{"formula": "Ba2CdI3Br3", "sg": "P31m", "case": "gap: HSE06, wavelength: 589, thickness: 500", "xc": "r2SCAN+rVV10 with independent particles and HSE06's gap", "high-frequency dielectric constant ε∞ in the independent-particle approximation": 4.35}
{"formula": "SiBrCl", "sg": "P21/m", "xc": "r2SCAN+rVV10", "magnetization M [μB/atom]": 0.0}
{"formula": "LaSBr", "sg": "P21/c", "xc": "HSE06", "computed band-gap energy [eV]": 3.7}
{"formula": "1T-zirconium disulfide", "sg": "P-3m1", "xc": "HSE06", "computed band-gap energy [eV]": 1.8, "experiment": "band gap = 1.7 eV (1T)"}